Calculations on AgSbNb2O7 (space group No. 119) (at 2.5 GPa) with GGA-PBE yield a volume of 14.6 Å³ per atom.
Calculations on PtGe (space group P63mc) with GGA-PBE yield a volume of 17.9 Å³ per atom. In the lab, PtGe (Pnma) shows a volume of 16.14 Å³/atom (diffraction).
With GGA-PBEsol, we obtain for NbTiGe2 (space group No. 47) a volume of 16.0 Å³ per atom.
Calculations on SiO2 (space group No. 181) (-1.6% biaxial strain in the (0001) plane) with non-SCC DFTB (tight binding) yield a volume of 12.9 Å³ per atom. When unstrained SiO2 (P6222) is measured, the volume is 13.23 Å³/atom (diffraction).
Calculations on BaCaZr2O6 (space group No. 121) with GGA-PBE yield a volume of 14.2 Å³ per atom.
Calculations on Re4As6S3 (space group No. 160) with GGA-PBEsol yield a volume of 18.5 Å³ per atom.
With SevenNet-0 (machine-learned potential), we obtain for AgBiGe2P4 (space group No. 82) (+1% biaxial strain in the (001) plane) a volume of 24.0 Å³ per atom.
With GFN1-xTB (tight binding), we obtain for In3AlGa2N6 (space group No. 157) (+3% uniaxial strain along [0001]) a volume of 15.1 Å³ per atom.
With GGA-PBEsol, we obtain for Na5InSe2S2 (space group No. 4) a volume of 24.5 Å³ per atom.
With PET-MAD-S 1.6 (machine-learned potential), we obtain for PdMg2 (space group No. 225) a volume of 20.7 Å³ per atom.
Calculations on Cs2ZrF6 (space group P-3m1) with DFT-LDA yield a volume of 17.7 Å³ per atom. Experiment gives it a volume of 19.81 Å³/atom (diffraction).
With rev-vdW-DF2, we obtain for Hf2SSe2Te (space group P3m1) (at 2 GPa) a volume of 24.2 Å³ per atom.
With PET-OMAD-S (machine-learned potential), we obtain for YZn (space group No. 166) a volume of 24.0 Å³ per atom. In experiments on YZn (Pm-3m), the volume is 22.56 Å³/atom (diffraction).
With PET-OMat-S+D3(BJ) (machine-learned potential), we obtain for Mo3WS8 (space group No. 44) (+2% biaxial strain in the (010) plane) a volume of 18.1 Å³ per atom.
Calculations on Sn2ScTaO6 (space group No. 123) with GGA-PBE yield a volume of 13.5 Å³ per atom.
With GGA-PBEsol, we obtain for ScIn2GaN4 (space group No. 8) (-1% biaxial strain in the (001) plane) a volume of 13.9 Å³ per atom.